Calculated properties

## Ta5Cr4 [I4/mmm], -1% biaxial strain in the (110) plane
DFT-r2SCAN results
volume: 15.0 Å³ per atom

## In6WO12 [R-3], +2.4% biaxial strain in the (10-10) plane
MACE-MPA-0 (machine-learned potential) results
volume: 13.2 Å³ per atom
measured: unstrained In6WO12 (R-3): volume 12.19 Å³/atom (diffraction)

## trigonal CaRbSbBr$_{6}$ [P$\bar{3}$1c, trigonal]
DFT-HSE06 results
volume: 40.4 Å³ per atom

## NiAs-type vanadium(II) sulfide [P6$_{3}$/mmc, hexagonal], at 2.5 GPa
DFT-PBEsol results
volume: 12.6 Å³ per atom
measured: VS (P63/mmc) at ambient pressure: volume 14.21 Å³/atom (diffraction)

## orthorhombic barium cuprate [Cmmm, orthorhombic]
DFT-HSE06 results
volume: 15.2 Å³ per atom

## rhombohedral Cr$_{2}$Ti$_{2}$HfN$_{5}$ [R3m, rhombohedral], -1.2% biaxial strain in the (10-10) plane
DFT-r2SCAN results
volume: 9.5 Å³ per atom

## rhombohedral bismuth(III) telluride [R$\bar{3}$m, rhombohedral], at 2 GPa
MACE-MPA-0 (machine-learned potential) results
volume: 32.3 Å³ per atom
measured: Bi2Te3 (R-3m) at ambient pressure: volume 33.87 Å³/atom (diffraction)

## Sr3Ta2TiO9 [P-3m1], -0.8% uniaxial strain along [11-20]
r²SCAN+D3(BJ) results
volume: 12.6 Å³ per atom

## TiIrCo4 [F-43m], -1.2% uniaxial strain along [001]
PET-OMat-S (machine-learned potential) results
volume: 12.2 Å³ per atom

## trigonal IrNiCo$_{8}$ [P3m1, trigonal]
PET-OMat-S (machine-learned potential) results
volume: 11.4 Å³ per atom

## WSI4 [P-1]
r²SCAN+D3(BJ) results
volume: 34.7 Å³ per atom

## rhombohedral AlGa$_{2}$B$_{2}$P$_{5}$ [R3m, rhombohedral], R3m order with 36% unlike pairs
DFT-PBEsol results
volume: 16.6 Å³ per atom